Simulation summary

According to GGA-PBEsol, the (100) surface of TiGaSb (Fdd2) (3.9 Å film) has a ⟨dNN⟩ of 2.606 angstrom, a separation of the film's two opposite outermost atomic planes of 3.310 angstrom and a shortest nearest-neighbor distance of 2.485 angstrom.

According to GGA-PBE, the (10-11) surface of CoFe4 (R-3m, no. 166) (4.2 Å thick film) (remark: doubtful: it includes the strain energy of another functional's geometry) has a surface energy per unit area of 3.5 J/m2.

According to GGA-PBEsol, CdHgTe2 (P-4m2) has an atomic volume of 34 Å3/atom.

According to PBE+D3, Sb substituting for Te (site 5 of 6) in Hg2ZnTe3 (P1) (1 in 12) has a theoretical HOMO-LUMO gap of 0.000 eV.

At the GGA-PBEsol level, Ta2WVGe2Si6 (I4mm, no. 107) shows an atomic volume of 14 Å3/atom.

At the PBEsol+D3(BJ) level, a nanosheet of 4H-SnS2 (P6_3mc, no. 186) (1 monolayer) shows a theoretical direct gap Eg,dir of 1.824 eV. Experiment gives bulk SnS2 (CdI2 type (C6), P-3m1) a smallest direct gap of 2.88 eV (direct transition, optical absorption).

At the MACE-MPA-0 (machine-learned potential) level, the (1 0 0) surface of ordered W0.5Mo0.5N (Imm2, no. 44) (8.5 Å thick film) shows a surface energy per unit area of 2.1 J/m2.

According to WC, the (001) surface of AuSn2 (I4/mmm) (12.9 Å film) (remark: doubtful: it includes the strain energy of another functional's geometry) has a surface energy per unit area of 0.3 J/m2.

According to r²SCAN, LiC (Immm, no. 71) has an atomic volume of 12 Å3/atom. In experiments on it, the volume is 11.99 Å³/atom (diffraction).

According to MS2, Co_{Mn} (8-fold site) in hexagonal Mn5Si3 (10% Co substitution) has a DOS within ~0.4 eV of EF of 0.569 states/eV per atom, a spin polarization around the Fermi energy of -24.60 %, a cell spin magnetic moment of 24.94 Bohr magnetons and a largest local magnetic moment (spin contribution) of 3.053 Bohr magnetons.

According to r²SCAN, V_{Hf}[0] in HfTiCN (R3m, no. 160) (28-atom supercell, elemental reference states) has a defect formation energy of 5.2 eV.

According to GLLB-SC, O_{i}[0] in MgO (R-3m, no. 166) ((111)-oriented, in-plane biaxial strain of -2.4%, supercell size 32 atoms) has a theoretical maximum gap around the Fermi energy of 8.381 eV and a theoretical HOMO-LUMO gap of 8.381 eV. When undoped MgO (Fm-3m) is measured, the band gap is 7.8 eV.

At the optB88-vdW level, ordered GeTe0.75Se0.25 (R3m, no. 160) shows a second-order elastic constant C44 of 27.69 GPa, a highest Gamma-point phonon wavenumber of the calculated cell of 158.2 cm-1, a ΔE_mix vs. R3m GeTe and R3m GeSe of 12.22 meV/atom, a Poisson's ratio from the Hill-averaged bulk and shear moduli of 0.240, a longitudinal sound velocity vl (polycrystalline) of 3.415 km/s and a S-wave velocity of the polycrystalline material of 1.996 km/s.

According to LDA, β-PbO has an atomic volume of 18 Å3/atom. Experiment gives PbO (Pbcm) a volume of 19.22 Å³/atom (diffraction).

According to PET-OMat-S (machine-learned potential), ZnCo (P6_3/mmc, no. 194) has a ΔHf of 0.0 eV per atom.

At the GGA-PBEsol level, Si substituting for Al in LaYAl2O6 (R32) (1 in 8) shows a cell length a of 5.282 angstrom, a cell length c of 12.88 angstrom, an avg. dopant–NN distance (6 neighbors) of 1.800 angstrom and a lattice volume change on a per-atom basis of -0.832 %.

At the GGA-PBE level, AlInS3 (R-3, no. 148) shows a cell length a of 6.342 angstrom and a cell length c of 17.30 angstrom.

At the GGA-PBE level, the (11-20) surface of CuAl7 (R-3m) (4.3 Å film) shows an E_vac − EF of 4.2 eV.

At the r²SCAN+D3(BJ) level, V_{N}[0] (site 2 of 4) in Ge2SiN4 (Cc, no. 9) (28-atom supercell, elemental reference states) (remark: doubtful: it includes the strain energy of another functional's geometry) shows a defect formation energy of 3.7 eV.

According to GGA-PBE, Ta2LiNaO6 (R3, no. 146) has a hole effective mass mh* harmonically averaged over directions of 2.788 m_e.

At the GGA-PBEsol level, the (11-20) surface of PtNiAl3 (P3m1) (8.2 Å film) shows a DOS within ~0.2 eV of EF of 0.342 states/eV per atom.

According to LDA, As substituting for Se in WMoS3Se (R3m) (under -1.5% of biaxial strain in the (0001) plane (on the ordered crystal's own axes), 1 in 4) (remark: doubtful: it includes the strain energy of another functional's geometry) has a ΔE_sub of 1.6 eV.

According to LDA, the (0 0 1) surface of Ti3CN2 (I4/mmm, no. 139) (6.4 Å thick film) has an E_vac − EF of 3.4 eV.

According to revPBE+D3(BJ), As_{C} in hexagonal diamond (C) (substituted fraction x = 1/48) (remark: doubtful: it includes the strain energy of another functional's geometry) has a ΔE_sub of 9.7 eV.